DFT results

ordered Cd0.2Hg0.8S [Cm], (010)-oriented surface, 6.2 Å film by DFT-HSE06 → calculated minimum vertical band gap 1.832 eV
BaSF [C2/m], (100) surface, 5.9 Å film by vdW-DF3-opt1 → calculated minimum vertical band gap 1.902 eV [experimental value: bulk BaSF (C2/m): band gap 2.7 eV (optical reflectance)]
Sr2ScSbO6 [P21/c], (010)-oriented surface, 11.4 Å film by HSE12s → calculated minimum vertical band gap 4.153 eV
wurtzite-stannite Li2CdGeS4, (110)-oriented surface, 10.2 Å film by DFT-HSE06 → calculated minimum vertical band gap 3.713 eV [experimental value: bulk Li2CdGeS4 (Pmn21): band gap 3.15 eV]
Ag2SnS2Te [Cmc21] by HISS → calculated minimum vertical band gap 1.614 eV, hole eff. mass (directional harmonic avg.) 0.347 m_0
LiAuH2 [R-3m], (10-10)-oriented surface, 9.1 Å film by DFT-HSE06 → calculated minimum vertical band gap 0.956 eV
W3MoS4Te4 [Cm] by HISS → calculated minimum vertical band gap 1.689 eV, hole eff. mass (directional harmonic avg.) 0.904 m_0
HgPtCl6 [C2/m] by SCAN+rVV10 → calculated minimum vertical band gap 1.653 eV
BaCdOS, (11-20) film, about 8 Å thick (on the ordered crystal's own axes), with Ca for the outermost Ba by DFT-HSE06 → calculated minimum vertical band gap 3.302 eV
RbSrCl3 [Pnma], (001) surface, 3.8 Å film by HISS → calculated minimum vertical band gap 5.911 eV
ZrWMoS6 [Cm], two-dimensional crystal, 2 layers by rVV10 (remark: doubtful: the gap is so narrow that the bands may be crossed or inverted) → calculated minimum vertical band gap 0.350 eV
InGaAl3As5 [Cm], (010)-oriented surface, 4.1 Å film by DFT-HSE06 → calculated minimum vertical band gap 2.626 eV